Computed values

| Crystal | Symmetry | Case | Functional | Result | experiment |
|---|---|---|---|---|---|
| monoclinic Ag16Hg8FeSn7Se8S24 | Cm, No. 8 | - | r2SCAN+rVV10 | mean atomic volume 25 Å^3/atom | - |
| chalcopyrite LiInS2 | - | - | evGW0 from r2SCAN | smallest direct gap from eigenvalue self-consistent GW0 4.05 eV | LiInS2 (orthorhombic, Pna21): band gap = 3.57 eV |
| tetragonal ordered Ba1.5Ca0.5Zn | P4mm, No. 99 | - | GGA-PBEsol | formation energy from the elements -0.1 eV per atom | - |
| tetragonal AgCuInGaTe4 | I-4, No. 82 | neutral V_Cu center, Cu-rich | r²SCAN | energy of formation 0.2 eV | - |
| chalcopyrite CdSnAs2 | - | - | r2SCAN+rVV10 | ρ_calc 5.65 g/cc; decomposition energy ΔE_d (compound minus competing phases) -52 meV per atom; cohesion energy 2.91 eV per atom; electronic density of states at the Fermi level N(E_F) 0.00 per eV per atom | density = 5.72 g/cm³ (chalcopyrite) |
| monoclinic Mg2ZrO4 | C2/m, No. 12 | Na_i center | r2SCAN, against HSE06's band edges | donor ionization energy 0.97 eV; depth of the deepest CTL from the closest band edge 0.97 eV | - |
| rhombohedral GeAs2Te4 | R-3m, No. 166 | Ge_i center | the study of a defect in DD-RSH-CAM (in r2SCAN+rVV10's lattice) | DD-RSH-CAM donor transition level below the conduction band minimum 0.03 eV; min(E_T − E_V, E_C − E_T) for the deepest defect level in DD-RSH-CAM 0.04 eV | - |
| monoclinic BiIn15Te8Se16 | Cm, No. 8 | - | HSEsol | bandgap calculated with spin–orbit coupling (SOC) 1.72 eV; ρ_calc 5.08 g/cc; decomposition energy ΔE_d (compound minus competing phases) 32 meV per atom | - |
| LaAl4 | I4/mmm | (103) surface | r2SCAN+rVV10 | electron work function 4.1 eV | - |
| hexagonal InZr3N2(0001) slab | P63/mmc, No. 194 | - | r²SCAN | ΔE_ads(CO) at the r²SCAN level -3.94 eV | - |
| monoclinic Ag2NiO2 | C2/m, No. 12 | - | r2SCAN+rVV10 | mean atomic volume 12 Å^3/atom | volume = 11.82 Å³/atom (diffraction) |
| orthorhombic GdIrGe | Pnma, No. 62 | - | r2SCAN+rVV10 | modulus of rigidity 63 GPa; Young's modulus (Y) 166 GPa | - |